DFT results

SrCuRuGe2 (I-4m2, #119) was studied in r2SCAN+rVV10, where its density of states within about 0.2 eV of the Fermi level equals 0.587 states/eV per atom. CsBeBrCl2 (Cc, #9) was studied in r2SCANh, where its calculated band gap equals 6.49 eV. full-Heusler MnCo2Sb was studied in DFT-HSE06, where its net moment equals 1.52 μB/atom. Within DFT-r2SCAN, Sr2Ag2AsPO8 (Amm2) (+1% uniaxial strain along [010]) is found to have a lattice constant a of 7.142 Å, a lattice constant b of 6.043 Å, a lattice constant c of 9.533 Å, a density of 5.044 g/cm³, a mean distance to the nearest neighbour of 1.841 Å and a shortest distance from Ag to its first shell of neighbours of 2.286 Å. Within DFT-HSE06, Ba2NiCu (Amm2, #38) (remark: doubtful: it includes the strain energy of another functional's geometry) is found to have an energy of formation of 0.07 eV/atom. Fe10SiGe (C2/m, #12) was studied in DFT-PBEsol, where its energy of mixing from Fe5Si and Fe5Ge in the P-3m1 structure equals 0.777 meV/atom, its Poisson's ratio (Hill average) equals 0.321, its longitudinal speed of sound in a polycrystal equals 6.426 km/s, its transverse speed of sound in a polycrystal equals 3.298 km/s and its elastic Debye temperature equals 496.0 K. Within optPBE-vdW, Cs2NaHgF6 (Fm-3m, #225) (at 4 GPa) is found to have a volume of 17.4 Å³/atom. BaAu2Ga2 (I4/mmm) was studied in DFT-PBEsol, where its density of states within about 0.2 eV of the Fermi level equals 0.570 states/eV per atom, its shear modulus (Hill average) equals 19.37 GPa, its Young's modulus (Hill average) equals 53.28 GPa, its elastic constant C11 equals 113.6 GPa, its elastic constant C12 equals 39.58 GPa and its elastic constant C13 equals 61.88 GPa. Within DFT-r2SCAN, In3AlSb2As2 (Pmm2) is found to have an energy of formation of -0.32 eV/atom. Within MACE-MPA-0 (machine-learned potential), MgZr2C (P6_3/mmc, #194) is found to have an elastic constant C44 of 22.16 GPa, a Poisson's ratio (Hill average) of 0.338, a longitudinal speed of sound in a polycrystal of 4.807 km/s, a transverse speed of sound in a polycrystal of 2.379 km/s and an elastic Debye temperature of 298.4 K. Within DFT-PBEsol, In2Al2Sb3As (P-4m2, #115) is found to have a volume of 30.1 Å³/atom. Li4H2O2BrCl (Pm, #6) was studied in DFT-r2SCAN, where its volume equals 12.1 Å³/atom. In8As7Sb (P-4m2) was studied in DFT-r2SCAN, where its volume equals 29.3 Å³/atom. Cu2NiPt (P4/mmm, #123) (on the lattice of Cu2NiCo) was studied in DFT-PBEsol (remark: without LO-TO splitting), where its top optical phonon equals 316 cm-1. Within DFT-r2SCAN, SnGe4SSe4 (R3m, #160) is found to have a hole mass (harmonic mean over directions) of 0.320 m_e. Within PET-OMat-S (machine-learned potential), RuGaGe (F-43m, #216) is found to have a shear modulus (Hill average) of 17.29 GPa, a Young's modulus (Hill average) of 49.45 GPa, an elastic constant C11 of 136.4 GPa, an elastic constant C12 of 108.8 GPa, an elastic constant C44 of 20.10 GPa and a Poisson's ratio (Hill average) of 0.430. Within DFT-r2SCAN, Al6P2As3Sb (P-4m2, #115) is found to have an energy of formation of -0.58 eV/atom. GaAl2P2As (I-4m2, #119) (+4.5% uniaxial strain along [110], other dimensions held) was studied in DFT-PBEsol, where its calculated smallest direct gap equals 1.397 eV. Na2AcLuS4 (P2/m, #10) was studied in DFT-PBEsol (remark: without LO-TO splitting), where its top optical phonon equals 275 cm-1. Within r2SCAN+SOC, TaV2Pd2 (Fmmm) is found to have a calculated band gap of 0.00 eV. Be2Mg2STe3 (P-4m2, #115) was studied in DFT-PBEsol, where its bulk modulus equals 51 GPa. Within DD-RSH-CAM, BeZnGe2As4 (I-4, #82) is found to have a calculated band gap of 1.26 eV. Within DFT-PBEsol, SrCa3N2F2 (R-3m) is found to have a mean electron mass of 0.39 m_e. coloradoite (HgTe) (-1.2% biaxial strain in the (001) plane) was studied in DFT-r2SCAN, where its lowest optical phonon at the zone centre (negative if imaginary) equals 101.9 cm⁻¹, its mean lattice thermal conductivity at 300 K equals 1.218 W/(m K), its lattice thermal conductivity across the c axis at 300 K equals 1.198 W/(m K), its lattice thermal conductivity along the c axis at 300 K equals 1.258 W/(m K) and its mean lattice thermal conductivity at 300 K with a single isotope of each element equals 1.221 W/(m K). Measurements on HgTe (F-43m) find a thermal conductivity of 2 W/(m K) (298 K, undoped). Measurements on unstrained HgTe (F-43m) find a thermal conductivity of 0.02 W/(cm K) and a thermal conductivity of 2.14 W/(m K) (300 K, less the electrons' part, lattice conductivity quoted from Whitsett and Nelson).